Computed values

We ran DFT (LDA) on Al5Mn in P-62m, hexagonal ((0001) biaxial strain, ε = +1.5%) and found that its softest optical mode frequency at q = 0 (negative if unstable) is 173.7 cm-1.

When TiO2-II (-1.2% uniaxial strain parallel to [010]) is calculated with DFT-r2SCAN, the cell volume per atom is 10.2 Å3/atom. In the lab, unstrained TiO2 (P42/mnm) shows a volume of 10.41 Å³/atom (diffraction).

We ran DFT-r2SCAN on rock-salt TaC in Fm-3m, cubic ((110) biaxial strain, ε = -0.8%) (remark: doubtful) and found that its electron-phonon coupling constant λ is 0.944 and its electron mean free path at room temperature is 3.839 nm. In experiments on unstrained TaC (Fm-3m), the electron–phonon coupling constant is 0.62.

We ran DFT-PBEsol on beta-TaNO in P2_1/c, monoclinic ((010) biaxial strain, ε = +0.8%) (remark: without LO-TO splitting) and found that its highest Γ-point phonon frequency is 823 cm-1. Measurements on unstrained TaNO (P21/c) find a highest zone-centre phonon of 835 cm⁻¹ (powder, Raman at ambient conditions).

We ran DFT-PBEsol on Ag2BaAs4 in Fddd, orthorhombic (keeping the BaAg2P4 lattice) and found that its nearest-neighbor distance averaged over all atoms is 2.589 Å and its average As-site bond length (3 nearest neighbors) is 2.464 Å.

We ran r²SCAN+D3(BJ) on Mo3TiS6Te2 in P3m1, trigonal ((0001) biaxial strain, ε = -1.5%) (remark: without LO-TO splitting) and found that its highest Γ-point phonon frequency is 455 cm-1.

We ran DFT-PBEsol on ScAl5N6 in P-4m2 (+0.8% biaxial strain in the (110) plane) and found that its E(ε) − E(0) is 0.957 meV atom⁻¹ and its ⟨σ∥⟩ (tension positive) is 1.789 GPa.

When Ti2N2O in Fmmm, orthorhombic is calculated with DFT-r2SCAN (remark: doubtful: two programs disagree under PBEsol), the average electronic part of the relative permittivity is 7.977 and the n_avg (long-wavelength limit, mean over directions) is 2.824.

We ran r²SCAN0+SOC on CdPb4STe4 in R-3m, rhombohedral and found that its theoretical bandgap is 0.98 eV.

When Co2CaBP in I4mm, tetragonal is calculated with PET-OMat-S (machine-learned potential), the elastic constant C44 is 59.74 GPa, the ν (Hill average) is 0.212, the longitudinal sound velocity vl (polycrystalline) is 6.122 km s⁻¹, the S-wave velocity of the polycrystalline material is 3.700 km s⁻¹ and the Debye characteristic temperature from elastic data is 509.6 K.

We ran r²SCAN+D3(BJ) on GaCl in C2/m (+2.4% shear strain between [100] and [010]) and found that its softest optical mode frequency at q = 0 (negative if unstable) is 61.17 cm-1.

We ran DFT-PBEsol on RhIrMoW in Pmmm, orthorhombic (remark: without LO-TO splitting) and found that its highest Γ-point phonon frequency is 213 cm-1.

When GaInSe2 in P-1, triclinic is calculated with DFT-r2SCAN, the conduction-band effective mass is 0.24 m0.

When In2MgGeN4 in I-42m, tetragonal ((100) biaxial strain, ε = -1%) is calculated with DFT-r2SCAN (remark: without LO-TO splitting), the highest Γ-point phonon frequency is 702 cm-1.

We ran DFT-PBEsol on CdScRbBr6 in P312, trigonal and found that its GH is 5.11 GPa, its Hill-averaged Young's modulus is 13.62 GPa, its elastic constant C11 is 28.35 GPa, its elastic constant C12 is 14.26 GPa and its elastic constant C13 is 10.08 GPa.

When PtTeO4 in I-4, tetragonal is calculated with TM, the cell volume per atom is 14.4 Å3/atom.

When Au5Rh3Ta4 in Cm, monoclinic is calculated with DFT-PBEsol, the cell volume per atom is 16.1 Å3/atom.

We ran DFT-HSE06 on wurtzite BP ((11-20) biaxial strain, ε = +1.5%) and found that its lattice constant a is 3.217 Å, its unit-cell edge length c is 5.356 Å, its mass per unit volume is 2.917 g/cm^3, its nearest-neighbor distance averaged over all atoms is 1.964 Å, its shortest P–neighbor distance in the first coordination shell is 1.964 Å and its distance from phosphorus to the furthest atom in its first coordination sphere is 2.003 Å. Experimentally, unstrained BP (cubic, F-43m) has a density of 2.97 g/cm³ (theoretical density).

When tetradymite-type Sb2SeTe2 (+2.25% shear, axes [1-100] and [0001]) is calculated with PET-OMAD-S+D3(BJ) (machine-learned potential) (remark: without LO-TO splitting), the highest Γ-point phonon frequency is 176 cm-1. When unstrained Sb2SeTe2 (rhombohedral tetradymite-type, R-3m) is measured, the highest zone-centre phonon is 168 cm⁻¹ (300 K, polarised micro-Raman).

We ran DFT-PBEsol on ZnCuYLa in F-43m, cubic and found that its cell volume per atom is 22.7 Å3/atom.

We ran DFT-HSE06 on GaMn in Cmcm, orthorhombic (remark: without LO-TO splitting) and found that its highest Γ-point phonon frequency is 215 cm-1.

We ran BEEF-vdW on Sr3PCl3 in Pm-3m and found that its theoretical bandgap is 1.85 eV.

When Be2Cd3S4Te in R3m, rhombohedral is calculated with TM, the directionally averaged hole effective mass (harmonic mean) is 0.401 m0.

We ran PET-OMAD-S (machine-learned potential) on Cu3AsSe4 in I-42m, tetragonal and found that its softest optical mode frequency at q = 0 (negative if unstable) is 57.96 cm-1.

When Mg4SSeTe2 in R3m, rhombohedral is calculated with DFT (LDA), the conduction-band effective mass is 0.20 m0.

We ran DFT (LDA) on Ga4SrO7 in C2/c, monoclinic (remark: doubtful: it includes the strain energy of another functional's geometry) and found that its E_f is -2.37 eV/atom.

We ran vdW-DF-cx on B7N5P2 in I-4m2, tetragonal (pressurized to 5 GPa) and found that its theoretical bandgap is 0.71 eV.

We ran HISS on MnAgO2 in C2/m, monoclinic ((100) biaxial strain, ε = +1%) (remark: not the ground state) and found that its theoretical bandgap is 2.73 eV. As measured, unstrained MnAgO2 (C2/m) has a band gap of 1.43 eV (powder, indirect optical transition).

When Al2RhV5 in P-4m2, tetragonal is calculated with MACE-MPA-0 (machine-learned potential), the incompressibility is 143 GPa.

When AlGaNP in P-4m2, tetragonal is calculated with PET-OMat-S (machine-learned potential), the incompressibility is 111 GPa.

We ran DFT-r2SCAN on HgCdSr4As4 in Cm, monoclinic ((001) biaxial strain, ε = -1%) and found that its cell volume per atom is 28.7 Å3/atom.

When Sn2SrS3 in C2/m, monoclinic is calculated with DFT-PBEsol (remark: doubtful: the cells may differ in a second way, such as a distortion that only some of them made, so their differences needn't come from the stated change), the average electronic part of the relative permittivity is 15.56.